crystal & space group & case & expt. & method & remark & result \\
\hline
tetragonal InGaAl2Sb4 & P-4m2 & uniaxial ε_[110] = +2%, ε⊥ = 0 & - & PET-OMAD-S+D3(BJ) (machine-learned potential) & - & energy relative to the unstrained structure 2.647 meV per atom; uniaxial stress (+ tensile, − compressive) 1.442 GPa \\
cubic Zn3Bi2 & Pn-3m & - & - & SevenNet-l3i5 (machine-learned potential) & - & elastic stiffness constant C11 33.19 GPa; elastic stiffness constant C12 35.18 GPa; elastic stiffness constant C44 0.90 GPa \\
TaPtS4 & P2/m & at 0.5 GPa & - & r2SCAN+D3(BJ) & - & volume 19.6 A^3/atom \\
CaCu5-type LaCo5 & - & under biaxial strain of +2.4% in the (11-20) plane & unstrained LaCo5 (P6/mmm): saturation moment per atom 1.41 μB (4.2 K, magnetization) & vdW-DF-C09 & - & total magnetic moment per atom 1.10 Bohr magnetons per atom \\
C54-titanium disilicide & - & P = 3 GPa & - & r2SCAN meta-GGA & - & largest Si–ligand distance in the first coordination shell 2.771 Å; volume change -1.940 % \\
B2 MnAu & - & - & - & DFT (PBE) & - & E_f -0.08 eV atom⁻¹ \\
orthorhombic Al4O5 & Cmcm & - & - & DFT (PBE) & - & volume 9.9 A^3/atom \\
tetragonal PbGeSi14 & P-42m & - & - & DFT (PBE) & doubtful: the gap is so narrow that the bands may be crossed or inverted & calculated lowest direct band-gap energy E_dir 0.075 eV \\
cubic nickel diarsenide (NiAs2) & Pa-3 & using the PtAs2 cell parameters & unstrained NiAs2 (β, rammelsbergite, marcasite type, Pnnm): band gap 0.05 eV (ceramic, thermal gap, approximate, from data at 400-500 K, resistivity vs temperature) & HSE03 & - & calculated electronic band gap 0.00 eV \\
orthorhombic HfZrIn & Ima2 & - & - & DFT (PBE) & - & density of states N(E) averaged over approximately EF ± 0.2 eV 0.889 states/eV per atom \\
rhombohedral GaScO3 & R3c & - & - & DFT-LDA & - & calculated lowest direct band-gap energy E_dir 4.058 eV \\
HfSnS2Se2 & - & two-dimensional crystal & - & PET-MAD-S 1.6 (machine-learned potential) & - & E_f -1.04 eV atom⁻¹ \\
orthorhombic AlCu3 & Pmm2 & using the NiCu3 cell parameters & - & WC & doubtful & mean carrier speed at the Fermi energy 8.090 10⁵ m/s \\
hexagonal zirconium nitride (ZrN) & P63/mmc & - & ZrN (Fm-3m): volume 11.99 Å³/atom (diffraction) & DFT (PBEsol) & - & volume 11.9 A^3/atom \\
monoclinic Sc2Ti2O7 & C2/m & - & - & DFT (PBEsol) & doubtful & electron effective mass m* 2.81 m0 \\
wurtzite BP & P63mc & - & BP (F-43m): Poisson's ratio 0.19, Debye temperature 985 K; BP (cubic, F-43m): Knoop hardness 3200 kgf/mm² (298 K) & PET-OMAD-S (machine-learned potential) & - & elastic stiffness constant C44 117.6 GPa; Poisson's ratio (Hill) 0.170; theoretical Vickers hardness (Hv, empirical model) 20.77 GPa; longitudinal wave speed cL in a polycrystal 10.73 km/s; transverse sound velocity vt of the polycrystalline aggregate 6.769 km/s; ΘD (elastic) 981.0 K \\
WSTe & R3m & - & - & PBE+D3(BJ) & - & calculated lowest direct band-gap energy E_dir 1.415 eV \\
Pt3Al & Pm-3m & - & - & PET-MAD-S 1.6 (machine-learned potential) & - & arithmetic mean of the Voigt and Reuss shear moduli 90.86 GPa; Hill-averaged Young's modulus 238.6 GPa; elastic stiffness constant C11 301.5 GPa; elastic stiffness constant C12 168.1 GPa; elastic stiffness constant C44 111.7 GPa; Poisson's ratio (Hill) 0.313 \\
PdAgCu2 & P4/mmm & - & - & DFT (PBEsol) & - & density ρ 10.51 g/cm3; mean NN distance 2.628 Å; unit-cell parameter a 3.934 Å; c 3.485 Å; avg. NN distance at the Pd site (12 neighbors) 2.679 Å \\
La2YAl3O9 & P-3m1 & - & - & DFT (PBE) & - & elastic stiffness constant C13 94.26 GPa; elastic stiffness constant C33 391.1 GPa; elastic stiffness constant C44 93.60 GPa; Poisson's ratio (Hill) 0.247; longitudinal wave speed cL in a polycrystal 7.614 km/s; transverse sound velocity vt of the polycrystalline aggregate 4.412 km/s \\
monoclinic ordered Mg0.25Zn0.75O & Cm & P = 7.5 GPa & - & CHGNet 0.3.0 (machine-learned potential) & - & volume 11.7 A^3/atom \\
hexagonal AgYO2 & P63/mmc & - & - & DFT (PBEsol) & - & volume 16.1 A^3/atom \\
cubic ordered Mg0.75Cd0.25S & Pm-3m & - & - & HSE06@PBE & - & calculated lowest direct band-gap energy E_dir 2.152 eV \\
monoclinic GaInAsSb & C2/m & - & - & DFT (PBEsol) & - & shortest Ga nearest-neighbour distance 2.818 Å; largest Ga–ligand distance in the first coordination shell 3.084 Å \\
PdNi3Ge2Si2 & Pm & - & - & TPSS & doubtful: it includes the strain energy of another functional's geometry & E_f -0.40 eV atom⁻¹ \\
hexagonal Mn6GaSn & P-6m2 & ferromagnetic configuration & - & MS2 & - & total magnetic moment per atom 1.31 Bohr magnetons per atom \\
SnSi4C5 & P3m1 & +1.6% biaxial strain in the (0001) plane & - & DFT-LDA & - & volume 11.4 A^3/atom \\
chalcopyrite copper gallium diselenide & I-42d & under biaxial strain of +1.6% in the (001) plane & unstrained CuGaSe2 (I-42d): band gap 1.6 eV & PBEsol0 & - & calculated lowest direct band-gap energy E_dir 1.822 eV \\
orthorhombic LaScAl2O6 & Imm2 & +0.5% uniaxial deformation along [001] & - & DFT (PBE) & - & energy relative to the unstrained structure 0.220 meV per atom; uniaxial stress (+ tensile, − compressive) 1.547 GPa \\
orthorhombic Pb2SnTiO6 & Pmm2 & [100]–[010] shear strain: +2.25% & - & HSEsol & - & calculated lowest direct band-gap energy E_dir 3.005 eV \\
tetragonal Cr2FeRuN & P4/mmm & P = 1.5 GPa & - & DFT (PBE) & - & density of states N(E) averaged over approximately EF ± 0.2 eV 1.254 states/eV per atom \\
monoclinic Pt3Co2Al5 & C2/m & - & - & DFT (PBEsol) & - & density of states N(E) averaged over approximately EF ± 0.2 eV 0.430 states/eV per atom \\